Simulation summary

We ran MACE-MPA-0 (machine-learned potential) on MnS (manganese(II) sulfide) (space group R-3m) and found that its volume is 16.7 Å³ per atom. When MnS (F-43m) is measured, the volume is 21.95 Å³/atom (diffraction).